C3 Cd1 Hg2 N6 in C2/m was studied in PBEsol+D3(BJ) (remark: doubtful: it includes the strain energy of another functional's geometry), where its formation enthalpy equals 0.33 eV/atom.
Within GGA-PBEsol, a (112̄0)-oriented Al3 Cu1 Ni1 surface in R3m (film thickness 6.9 Å) is found to have a surface energy γ of 1.48 J m-2.
Within HSE06 hybrid DFT, Mg substituting for Zn in ZnGa2O4 in Imma (1 in 4) is found to have a calculated largest Eg near the Fermi energy of 3.495 eV and a calculated occupied-unoccupied gap of 3.495 eV.
Within HSE06+D3(BJ), 1T-HfTe₂ in P3̄m1 is found to have a DOS within ~0.4 eV of EF of 0.168 states/eV per atom.
Within HSE06 hybrid DFT, a (101̄0)-oriented Lu1 Pt1 Sn1 surface in P6̄2m (film thickness 19.1 Å) is found to have a DOS within ~0.2 eV of EF of 0.370 states/eV per atom.
In experiments on BaO (NaCl type, Fm-3m), the smallest direct gap is 3.98 eV (single crystal, 2 K, direct gap at X point). B8 BaO was studied in HISS, where its calculated Eg^dir equals 4.467 eV.
A cadmium dopant on a magnesium site (CdMg) (next to 8 Au and 6 Mg) in Au5 Mg4 Y1 in P4/mmm (substitution level 1/16) was studied in GGA-PBEsol, where its substitution energy equals 0.72 eV.
Within r2SCAN meta-GGA, Co5 Cu1 in P6̄m2 is found to have a volume per atom of 10.8 Å³/atom.
Ag1 Ga2 Se4 in I4̄ was studied in GGA-PBEsol, where its DOS within ~0.4 eV of EF equals 0.627 states/eV per atom.
Within HSE06 hybrid DFT, a neutral lanthanum vacancy (VLa) (site 2 of 2) in Ge2 La3 Pt4 in C2/m (simulation box of 27 atoms) is found to have a DOS within ~0.4 eV of EF of 0.529 states/eV per atom.
Within PET-OMat-S+D3(BJ) (machine-learned potential), Ca1 Ga1 Ir1 Ti1 in F4̄3m is found to have a volume per atom of 16.2 Å³/atom.
Within r2SCAN meta-GGA, a (112̄0)-oriented N2 Y3 surface in R3̄m (film thickness 3.5 Å) is found to have a DOS within ~0.2 eV of EF of 0.868 states/eV per atom.
A neutral Mg vacancy (12-fold site) in BaMg6Ga4 in P-6m2 (33-atom cell, from the pure elements) was studied in HSE06 hybrid DFT (remark: doubtful: it includes the strain energy of another functional's geometry), where its formation energy E_f equals 0.72 eV.
Within TASK, an isolated sheet of Se6 Sn2 Te1 in C2/m (number of layers: 2) is found to have an E_vac − E_VBM of 5.65 eV.
Pt2 Sc3 Zn9 in C2/m was studied in HSE06 hybrid DFT, where its DOS within ~0.4 eV of EF equals 0.369 states/eV per atom.
In substituting for Y (next to 2 B and 4 Se) in Y5BSe4 in I4/m (1 in 15) was studied in r2SCAN+SOC (remark: doubtful: it includes the strain energy of another functional's geometry), where its substitution energy equals 3.75 eV.
Within r2SCAN meta-GGA, a neutral cobalt antisite on the iron site (CoFe) in Co2 Fe1 in P4/mmm (simulation box of 24 atoms) is found to have a DOS within ~0.4 eV of EF of 0.701 states/eV per atom, a spin polarization ratio near the Fermi energy of -61.80 %, a total magnetization of the cell of 52.21 μB and a largest on-site spin moment of 3.026 μB.
a (010)-oriented N6 Ru1 Ti3 Zr2 surface in C2/m (film thickness 4.6 Å) was studied in r2SCAN meta-GGA, where its surface energy γ equals 2.75 J m-2.
Within HSE06 hybrid DFT, Y6Zn5Al in Cmmm is found to have a DOS within ~0.4 eV of EF of 0.612 states/eV per atom.
Within HISS+SOC, a (112̄0)-oriented K6 O2 Se1 surface in P3̄1m (film thickness 3.4 Å) is found to have a calculated bandgap energy of 1.83 eV.
Within r2SCAN meta-GGA, a neutral calcium antisite on the nickel site (CaNi) in B1 Ca1 Ni3 Pd1 in P6/mmm (simulation box of 36 atoms) is found to have an average displacement of first-nearest-neighbor atoms away from the defect site of 0.151 Å and a largest displacement of a host atom of 0.286 Å.
Within r2SCAN meta-GGA, Al3 As3 Ga1 Sb1 in R3m is found to have a calculated bandgap energy of 0.97 eV.
Within r2SCAN meta-GGA, an oxygen dopant on a nitrogen site (ON) in C1 N1 Ta2 in Cmc2₁ (substitution level 1/8) is found to have a substitution energy of -1.91 eV.
Within PBEsol+DMFT, a neutral hafnium antisite on the titanium site (HfTi) in Hf1 O8 Ti2 W1 in Cmmm (simulation box of 24 atoms) is found to have a largest paramagnetic-state d-shell local moment at long times of 0.178 μB and a largest equal-time local magnetic moment of any d shell of 1.225 μB.
Experiment gives undoped CuGeO3 (orthorhombic chain germanate, Pmma) a band gap of 3.5 eV (optical absorption). Within revPBE0, a sulfur dopant on an oxygen site (SO) (3-fold site) in orthorhombic CuGeO₃ (substitution level 1/18) (remark: not the ground state) is found to have a calculated largest Eg near the Fermi energy of 3.587 eV, a calculated occupied-unoccupied gap of 3.587 eV, a total magnetization of the cell of 5.996 μB and a largest on-site spin moment of 0.763 μB.
Within HSE06+D3(BJ), a sheet of PdSnSe3 in P21/m (1 layer) (remark: doubtful: it includes the strain energy of another functional's geometry) is found to have a formation enthalpy of -0.26 eV/atom.
A neutral Sn-on-Ge antisite (site 1 of 2) in La8Ge5Sn in I-4 (28-atom cell) was studied in r2SCAN meta-GGA, where its average displacement of first-nearest-neighbor atoms away from the defect site equals 0.063 Å and its largest displacement of a host atom equals 0.103 Å.
Within r2SCAN+SOC, an iridium dopant on a germanium site (IrGe) in Cu2 Ge1 Te3 in Cm (substitution level 1/5) (remark: doubtful: it includes the strain energy of another functional's geometry) is found to have a substitution energy of 0.73 eV.
Within GGA-PBEsol, a (010)-oriented Ru1 Ta1 Ti4 surface in C2/m (film thickness 4.5 Å) is found to have a surface energy γ of 2.20 J m-2.
A neutral F interstitial in LiSrCrF6 in P312 (27-atom cell, from the pure elements) was studied in HSE06 hybrid DFT (remark: doubtful: it includes the strain energy of another functional's geometry), where its formation energy E_f equals 0.25 eV.
Within GGA-PBEsol, an antimony dopant on a tin site (SbSn) in Ni10 Sn3 in P6₃/m (substitution level 1/6) is found to have a substitution energy of 0.09 eV.
As1 S5 Sc1 Y5 in P1 was studied in r2SCAN meta-GGA, where its DOS within ~0.4 eV of EF equals 0.422 states/eV per atom, its Voigt–Reuss–Hill shear modulus equals 52.26 GPa, its VRH Young's modulus equals 132.6 GPa, its formation energy referenced to the C2/m phases of Sc₆AsS₅ and Y₆AsS₅ equals 11.85 meV/atom, its Poisson's ratio (Voigt–Reuss–Hill average) equals 0.269 and its vL (polycrystal) equals 5.902 km s⁻¹.